mBEEF predicts that GeHf2SiSb2 in P-4m2 has a volume of 19.6 Å³/atom. r2SCAN+D3(BJ) gives monoclinic RhAlBr6 in #5 (remark: without LO-TO splitting) a highest zone-center phonon frequency of 311 cm-1. SevenNet-l3i5 (machine-learned potential) gives tetragonal YLi5F8 in #119 an elastic constant C44 of 32.43 GPa, a Poisson's ratio (Hill average) of 0.305, a longitudinal speed of sound in a polycrystal of 5.870 km/s, a transverse speed of sound in a polycrystal of 3.107 km/s and an elastic Debye temperature of 472.7 K. DFT-HSE06 predicts that monoclinic CsAgLi2Sn2S4 in #8 has a formation energy of -0.76 eV/atom. DFT-PBEsol predicts that GdIr2Ga2 in I4/mmm (-1% uniaxial strain along [001]) has a density of states within about 0.2 eV of the Fermi level of 0.516 states/eV per atom, a spin polarisation near the Fermi level of -14.56 %, a largest spin moment on one atom of 7.026 μB, an energy relative to the unstrained cell of 0.724 meV/atom and a uniaxial stress, positive in tension of -1.450 GPa. WC gives tetragonal TiRu2RhAl2 in #99 a formation energy of -0.84 eV/atom. DFT-HSE06 predicts that rhombohedral Pb4ZnSe2Te3 in #160 has a formation energy of -0.46 eV/atom. MACE-MPA-0 (machine-learned potential) predicts that cubic MgGa3O in #221 (remark: doubtful: the cell is unstable against strain in DFT) has a bulk modulus of 63 GPa. DFT-r2SCAN predicts that tetragonal ScRh2PtB in #123 has a lowest optical phonon at the zone centre (negative if imaginary) of 84.62 cm⁻¹. DFT-HSE06 gives monoclinic Ga3AlBi3As in #6 a volume of 29.6 Å³/atom. DFT-PBEsol gives trigonal TiTaGaC in #164 (biaxial ε∥ = +1.5%, (0001) plane) a calculated band gap of 0.00 eV. non-SCC DFTB (tight binding) predicts that SiO2 in Ibam (-3.6% uniaxial strain along [100]) has a volume of 12.4 Å³/atom. When unstrained SiO2 (P3221) is measured, the volume is 12.55 Å³/atom (diffraction). DFT-PBEsol predicts that AuAlTe2 in I-42d (remark: without LO-TO splitting) has a highest zone-center phonon frequency of 307 cm-1. DFT-PBEsol gives chalcopyrite ZnSiAs2 (at 1 GPa) (remark: without LO-TO splitting) a highest zone-center phonon frequency of 395 cm-1. HLE16 gives orthorhombic CsAsO3 in #59 a calculated band gap of 3.70 eV. N12 gives Rb2SiGeH6 in Pm a bulk modulus of 10 GPa. DFT-PBEsol gives rhombohedral Ba2LaSbO6 in #148 (remark: without LO-TO splitting) a highest zone-center phonon frequency of 700 cm-1. DFT-PBEsol predicts that tetragonal Mg4ZnGa in #97 has a volume of 19.8 Å³/atom. r2SCAN+rVV10 predicts that triclinic CaGa2S3Se in #1 has a formation energy of -1.28 eV/atom. SG4 predicts that tetragonal Li2Au2TiS4 in #121 has a calculated band gap of 0.94 eV. r2SCAN+SOC predicts that tetragonal Sc6Os3RuAu2 in #107 has a formation energy of -0.68 eV/atom. RPA@r2SCAN gives B3 CaO an energy relative to the rocksalt structure of 284.2 meV/atom. rVV10 gives triclinic PtGe3S4Se2Te2 in #1 a density of 5.719 g/cm³, a mean distance to the nearest neighbour of 2.528 Å, a lattice constant a of 6.390 Å, a lattice constant b of 6.909 Å, a lattice constant c of 7.377 Å and a mean distance from the Ge site to its 6 nearest neighbours of 2.608 Å. PET-OMat-S (machine-learned potential) gives ZrPdAl2 in Cmcm (remark: without LO-TO splitting) a highest zone-center phonon frequency of 375 cm-1. r2SCAN0+SOC gives rhombohedral CsRbSrSe2O8 in #160 (remark: doubtful: the cell and its end members may not have kept one structure) an energy of mixing from Rb2SrSe2O8 and Cs2SrSe2O8 in the R-3m structure of 4.339 meV/atom. DFT-HSE06 gives monoclinic Ca2Cu4SeO3 in #8 a volume of 14.3 Å³/atom. DD-r2SCANH gives C40 CrSi2 in #180 (ε = +4.5% along [11-20], all other strain components zero) a calculated smallest direct gap of 0.911 eV. Measurements on unstrained CrSi2 (P6222) find a smallest direct gap of 0.67 eV (optical absorption). DFT-PBEsol predicts that cubic MgScIrPb in #216 has a lowest optical phonon at the zone centre (negative if imaginary) of 99.81 cm⁻¹. SevenNet-0 (machine-learned potential) gives rhombohedral PbCd5Se6 in #146 (remark: without LO-TO splitting) a highest zone-center phonon frequency of 169 cm-1. DFT-HSE06 predicts that hexagonal diamond Si in #194 (+3% shear deformation between [1-100] and [0001]) has a calculated band gap of 0.91 eV. As measured, unstrained Si (4-layer polytype, P63/mmc) has a band gap of 1.2 eV (optical transmission). DFT (LDA) predicts that tetragonal Ti2NbNi in #123 has a calculated band gap of 0.00 eV. r2SCAN+SOC predicts that orthorhombic ErCoAg in #74 (remark: doubtful: the average over energy may be far from the value at the Fermi level itself, and can even change the other way) has a density of states within about 0.2 eV of the Fermi level of 1.374 states/eV per atom.